Calculated properties

marcasite-type NiSe2 [Pnnm]; PBEsol; theoretical band gap 0.00 eV
CaPbP2O8 [C2/c], on the lattice of CaGeP2O8; HSE06; theoretical band gap 3.87 eV
ZrMo2Se8 [C2/m]; HSEsol; theoretical band gap 0.00 eV
Zr8OsRu intermetallic [P-1], +1.6% [001] uniaxial strain; HISS; theoretical band gap 0.00 eV
C6H4BrNO3 [P21/c], at 2 GPa; HSE06+D3; theoretical band gap 2.21 eV
MgMoO4 (magnesium molybdenum oxide) [P4/nbm]; r²SCAN; theoretical band gap 2.42 eV [observed: MgMoO4 (C2/m): band gap = 4.97 eV (single crystal, optical absorption edge)]
Pt6CuSb (platinum copper antimonide) [P4/mmm], 33% unlike-species pairs, P4/mmm ordering; HSEsol; theoretical band gap 0.00 eV
Y3Hg4Al2 intermetallic [C2/m]; r2SCAN+SOC; theoretical band gap 0.00 eV